Calculated properties

CrFe4 (space group I4/mmm) / SCAN (remark: doubtful: it includes the strain energy of another functional's geometry) / energy of formation: -0.01 eV per atom
In2La (space group Imma) / PBEsol / resistivity at 300 K: 80.7 μΩ cm
CuZnSc4Mg4 (space group Cmmm) / r²SCAN / volume: 21.0 Å³ per atom
BiScBa2O6 (space group R-3), -2% biaxial strain in the (0001) plane / mBEEF / volume: 14.6 Å³ per atom
AlBi3O (space group Pm-3m) / MACE-MPA-0 (machine-learned potential) / bulk modulus: 73 GPa
SnSi2 (space group I-4m2) / PET-OMAD-S (machine-learned potential) (remark: without LO-TO splitting) / top optical phonon: 435 cm⁻¹
Mg2SiS4 (space group I-42m) / r²SCAN / volume: 23.4 Å³ per atom
ordered In0.5Al0.5Sb (space group P-4m2), +0.8% biaxial strain in the (001) plane / PBEsol (remark: without LO-TO splitting) / top optical phonon: 312 cm⁻¹
YTiAl (space group P4/nmm) / HSE06 / lowest optical phonon at the zone centre (negative if imaginary): 114.4 cm⁻¹
Cu2Ti (space group P6/mmm) / PBEsol / elastic constant C13: 81.88 GPa / elastic constant C33: 258.7 GPa / elastic constant C44: 43.11 GPa / Poisson's ratio (Hill average): 0.315 / longitudinal speed of sound in a polycrystal: 5.611 km/s / transverse speed of sound in a polycrystal: 2.918 km/s
CsMgAgTe2 (space group Cmme) / r2SCAN+D3(BJ) / energy of formation: -0.89 eV per atom
Sr2SiO4 (space group I4/mmm) / r2SCAN+D3(BJ) / volume: 11.9 Å³ per atom
SnCdK2S4 (space group I-42m), +1% biaxial strain in the (110) plane / PBEsol / lowest optical phonon at the zone centre (negative if imaginary): 65.17 cm⁻¹ / mean electronic relative permittivity: 5.094 / long-wavelength refractive index (mean over directions): 2.257
GeO2 (space group Cc) / PBEsol / lowest optical phonon at the zone centre (negative if imaginary): 30.30 cm⁻¹ / mean electronic relative permittivity: 2.809 / long-wavelength refractive index (mean over directions): 1.676 [expt.: GeO2 (P42/mnm): electronic permittivity = 4.1 (in the basal plane); GeO2 (amorphous): refractive index = 1.603 (at 656 nm)]
L12 ScIr3 (space group Pm-3m) / r²SCAN (remark: without LO-TO splitting) / top optical phonon: 259 cm⁻¹
AlTe (space group R3m), at 1.5 GPa / HSE06+D3(BJ) / calculated smallest direct gap: 2.455 eV